First-principles data

η-Mn3N2
functional: HSE
remark: not the ground state
electronic DOS in a window of about ±0.4 eV centered on the Fermi energy: 0.166 states/eV per atom
spin polarisation of the electronic states near the Fermi level: 68.92 %
maximum atom-resolved spin moment: 4.059 μ_B
experiment: ordered moment = 3.4 μB (for Mn, 11 K, neutron powder diffraction)

NbPtS4 (space group No. 164)
functional: HSE06+D3(BJ)
electronic DOS in a window of about ±0.4 eV centered on the Fermi energy: 0.249 states/eV per atom

BeP2 (space group No. 15), Mg-on-P substitution (site 2 of 5), 1 in every 32 substituted
functional: LDA
remark: doubtful
total spin magnetic moment of the cell: 0.332 μ_B
maximum atom-resolved spin moment: 0.018 μ_B

BaZn2Al (space group No. 166)
functional: r²SCAN
electronic DOS in a window of about ±0.4 eV centered on the Fermi energy: 0.596 states/eV per atom

Zn4O3S(100) (space group No. 121), 7.2 Å thick
functional: r²SCAN
surface energy per unit area: 1.7 J m-2

Cs4HClBr2 (space group P2/m), neutral Br vacancy (site 2 of 2), 32-atom cell
functional: r²SCAN+D3(BJ)-ATM
calculated widest gap in the density of states around EF: 2.503 eV
calculated energy gap between occupied and unoccupied states: 0.784 eV

Y2Ni2Sn (space group P2/m)
functional: MS-B86bl
electronic DOS in a window of about ±0.4 eV centered on the Fermi energy: 0.672 states/eV per atom

NbS2 (space group No. 187), 2D sheet, 4L
functional: LDA
remark: doubtful
cleavage energy Ecl: 0.3 J m-2

GeSi3C3Sn (space group C2), B substituting for C (site 4 of 4), 1 in 12
functional: BEEF-vdW
calculated widest gap in the density of states around EF: 0.388 eV
calculated energy gap between occupied and unoccupied states: 0.000 eV

Zr2Ag2InSn3 (space group No. 69)
functional: PET-OMat-S (machine-learned potential)
cell volume per atom: 22 Å³ per atom

Hf3S4Se2 (space group P31m), sheet, 1 layer
functional: vdW-DF3-opt2
remark: doubtful
E_vac − E_CBM: 5.2 eV

ScGe3 (space group Cmcm)
functional: LDA
electronic DOS in a window of about ±0.4 eV centered on the Fermi energy: 0.353 states/eV per atom

Mg8LaSb6 (space group No. 148), As-on-Sb substitution, 1 in every 12 substituted
functional: r²SCAN+SOC
remark: doubtful: it includes the strain energy of another functional's geometry
substitutional energy: -0.5 eV

InGa4Bi, (11-20) film, about 7 Å thick, with Zn for the outermost Ga
functional: GGA-PBEsol
electronic DOS in a window of about ±0.2 eV centered on the Fermi energy: 0.515 states/eV per atom

PtAg(10-11) (space group No. 166), 9.6 Å thick
functional: HSE
WF: 4.7 eV

Ag2In5Sn (space group Cm)
functional: MACE-MPA-0 (machine-learned potential)
remark: without LO-TO splitting
top zone-centre optical mode: 119 cm-1